DFT results

formula, symmetry, system, method, result, expt.
CdP2, Pna21, at 300 K, r²SCAN, a-axis lattice thermal conductivity 9.0 W m-1 K-1; κ_ph ∥ b 8.8 W m-1 K-1; c-axis phonon thermal conductivity k_ph 10 W m-1 K-1, "CdP2 (P43212): thermal conductivity = 15 W/(m K) (single crystal, 300 K)"
M-yttrium tantalate, -, T = 600 K, r²SCAN, κ_ph 3.1 W m-1 K-1; k_L (no isotope scattering) 3.1 W m-1 K-1; lattice thermal conductivity at a grain size of 100 nm 2.6 W m-1 K-1; phonon thermal diffusivity 0.98 mm²/s; volumetric heat capacity at constant volume 3.11 MJ/(m³ K); mode-heat-capacity-weighted average anharmonic linewidth as a percentage of frequency 4.7, -
IrF₃ (iridium trifluoride), R3̄c, T = 600 K, r²SCAN, κ_ph 11 W m-1 K-1; k_L (no isotope scattering) 11 W m-1 K-1; lattice thermal conductivity at a grain size of 100 nm 8.5 W m-1 K-1; phonon thermal diffusivity 3.5 mm²/s; volumetric heat capacity at constant volume 3.22 MJ/(m³ K); mode-heat-capacity-weighted average anharmonic linewidth as a percentage of frequency 4.8, -
BaLaBS₄, P2₁/m, T = 300 K, r²SCAN, κ_ph 0.95 W m-1 K-1; k_L (no isotope scattering) 0.96 W m-1 K-1; lattice thermal conductivity at a grain size of 100 nm 0.76 W m-1 K-1; phonon thermal diffusivity 0.61 mm²/s; volumetric heat capacity at constant volume 1.55 MJ/(m³ K); mode-heat-capacity-weighted average anharmonic linewidth as a percentage of frequency 4.7, -